First-principles data

1. monoclinic ordered Ga0.25Al0.75N (space group Pm, #6), +3.6% shear strain between [100] and [010]: DFT (PBE) calculated band gap 3.47 eV [experiment: Ga0.25Al0.75N (alloy, wurtzite, P63mc): band gap 5.25 eV (film, 300 K, deep-UV photoluminescence)]
2. monoclinic Na2CO3 (space group C2/m, #12): HSE06@PBE calculated band gap 5.67 eV
3. cubic BiTe (space group Fm-3m, #225), +1% biaxial strain in the (110) plane: TPSS calculated band gap 0.00 eV
4. trigonal MgSiN2 (space group P3m1, #156), on the lattice of MgGeN2: DFT-LDA calculated band gap 1.29 eV [experiment: unstrained MgSiN2 (wurtzite-type superstructure, orthorhombic, Pna21): band gap 5.6 eV (powder, X-ray absorption and emission spectroscopy)]